Simulation summary

* AuAsS2 (space group Pm): BEEF-vdW (remark: without LO-TO splitting) highest phonon wavenumber at q = 0 (without LO–TO splitting) 408 cm-1
* SnRuMg2 (space group #194): MACE-MPA-0 (machine-learned potential) (remark: without LO-TO splitting) highest phonon wavenumber at q = 0 (without LO–TO splitting) 255 cm-1
* AlGa3N3As (space group #156): PET-OMat-S (machine-learned potential) (remark: without LO-TO splitting) highest phonon wavenumber at q = 0 (without LO–TO splitting) 693 cm-1
* BeCaBaSb2 (space group #36), biaxial ε_∥ = -1.6%, (100) plane: PBEsol (remark: without LO-TO splitting) highest phonon wavenumber at q = 0 (without LO–TO splitting) 376 cm-1
* In2AuNi2 (space group #156): PET-OMat-S (machine-learned potential) (remark: without LO-TO splitting) highest phonon wavenumber at q = 0 (without LO–TO splitting) 222 cm-1
* Ca4S3Se (space group Pm-3m): PBEsol (remark: without LO-TO splitting) highest phonon wavenumber at q = 0 (without LO–TO splitting) 237 cm-1
* chalcopyrite SnZnN2: SevenNet-l3i5+D3(BJ) (machine-learned potential) (remark: without LO-TO splitting) highest phonon wavenumber at q = 0 (without LO–TO splitting) 659 cm-1
* zinc blende BeSe, biaxial ε_∥ = +1%, (001) plane: PBEsol (remark: without LO-TO splitting) highest phonon wavenumber at q = 0 (without LO–TO splitting) 501 cm-1; vs experiment: BeSe (F-43m): highest zone-centre phonon 501 cm⁻¹ (film, Raman scattering)